{"formula": "trigonal ordered Cd0.5Zn0.5Se", "sg": "P3m1", "xc": "LDA", "formation energy [eV per atom]": -0.58}
{"formula": "HfSTe", "case": "free-standing 2D crystal, biaxially strained in-plane by +2%", "xc": "LDA", "remark": "doubtful", "electron affinity [eV]": 4.94}
{"formula": "monoclinic Fe9CoPt2", "sg": "P2/m", "xc": "LDA", "density of states within about 0.4 eV of the Fermi level [states/eV per atom]": 1.037, "spin polarisation near the Fermi level [%]": -31.17, "largest spin moment on one atom [μB]": 2.608}
{"formula": "rhombohedral perovskite LAO", "expt.": "volume 10.85 Å³/atom (diffraction)", "xc": "r²SCAN", "volume [Å³ per atom]": 10.9}
{"formula": "bcc indium", "case": "(110)-oriented surface, 10.8 Å thick layer", "expt.": "In (I4/mmm): work function 4.1 eV (approximate)", "xc": "PBE", "work function [eV]": 3.76}
{"formula": "orthorhombic Ca2AuN", "sg": "Cmcm", "xc": "PET-OMAD-S (machine-learned potential)", "shear modulus (Hill average) [GPa]": 34.88, "Young's modulus (Hill average) [GPa]": 88.12, "Poisson's ratio (Hill average)": 0.263, "longitudinal speed of sound in a polycrystal [km/s]": 4.141, "transverse speed of sound in a polycrystal [km/s]": 2.347, "elastic Debye temperature [K]": 290.8}
{"formula": "rhombohedral Mg2SnSiO6", "sg": "R3", "case": "neutral antisite Mg on the Sn sublattice, 40-atom simulation cell, with respect to the elemental phases", "xc": "rSCAN", "remark": "doubtful: it includes the strain energy of another functional's geometry", "formation energy [eV]": 2.25}
{"formula": "trigonal Cd2In2O5", "sg": "P-3m1", "case": "free-standing 2D crystal, 1 layer thick", "xc": "vdW-DF-cx", "ionization potential [eV]": 7.87}
{"formula": "tetragonal MoWPt3Au3", "sg": "I4mm", "xc": "LDA", "density of states within about 0.4 eV of the Fermi level [states/eV per atom]": 1.494}
{"formula": "monoclinic GeSiN2O", "sg": "P2_1", "xc": "LDA", "calculated widest gap near the Fermi level [eV]": 3.974, "calculated gap between filled and empty levels [eV]": 3.974}
{"formula": "monoclinic ordered Si0.5Ge0.5", "sg": "Cm", "case": "Pb replacing Ge (site 2 of 7), substitution level 1/21", "xc": "PET-OMAD-S (machine-learned potential)", "substitution energy [eV]": 1.15}
{"formula": "M'-type yttrium tantalate", "case": "neutral antisite Y on the Ta sublattice, periodic cell with 24 atoms", "xc": "mBJ", "calculated gap between filled and empty levels [eV]": 2.588}
{"formula": "monoclinic TiNbSi4", "sg": "C2", "case": "Hf replacing Ti, substitution level 1/5", "xc": "PBEsol", "lattice constant a [Å]": 3.541, "lattice constant b [Å]": 13.71, "lattice constant c [Å]": 3.581, "mean distance from the doped site to its 10 nearest neighbours [Å]": 2.697, "change in volume per atom [%]": 1.488}
{"formula": "χ-WCo3", "case": "(0001)-oriented surface, 8.2 Å thick layer", "xc": "PW91", "remark": "doubtful: it includes the strain energy of another functional's geometry", "surface energy [J/m²]": 2.69}
{"formula": "TaMoIr2Si2", "sg": "Pmc21", "xc": "RPBE", "remark": "doubtful: it includes the strain energy of another functional's geometry", "formation energy [eV per atom]": -0.62}
{"formula": "InBNAs", "sg": "R3m", "case": "(11-20) surface, 5.2 Å film", "xc": "PBEsol", "mean distance to the nearest neighbour [Å]": 1.766, "distance between the film's outermost nuclei [Å]": 3.837, "shortest distance between two atoms [Å]": 1.382}
{"formula": "WSSe", "sg": "P-3m1", "case": "sheet, 3 layers", "xc": "r²SCAN", "hole mass (harmonic mean over directions) [m_e]": 0.730}
{"formula": "calcite-type scandium borate", "case": "Sn replacing Sc, 25% Sn doping", "xc": "r²SCAN", "net spin moment of the cell [μB]": 1, "largest spin moment on one atom [μB]": 0.400}
{"formula": "monoclinic In4TeSe2S", "sg": "Pm", "xc": "PBEsol+D3(BJ)", "mean electron effective mass [electron masses]": 0.08}
{"formula": "orthorhombic Ge2N2O", "sg": "Cmc2_1", "expt.": "volume 13.68 Å³/atom (diffraction)", "xc": "PET-OMat-S (machine-learned potential)", "volume [Å³ per atom]": 14.3}
{"formula": "monoclinic InGa2AlAs4", "sg": "Pm", "xc": "HSE06", "calculated gap between filled and empty levels [eV]": 0.857}
{"formula": "trigonal ordered InAs0.5Sb0.5", "sg": "P3m1", "case": "(11-20)-oriented surface, 4.5 Å thick layer", "xc": "MACE-MPA-0 (machine-learned potential)", "surface energy [J/m²]": 0.33}
{"formula": "rhombohedral CdGePAs", "sg": "R3m", "case": "(11-20)-oriented surface, 8.2 Å thick layer", "xc": "PBEsol", "ionization potential [eV]": 5.08}
{"formula": "cubic Ag8S3O", "sg": "F-43m", "xc": "LDA", "hole mass (harmonic mean over directions) [m_e]": 0.483}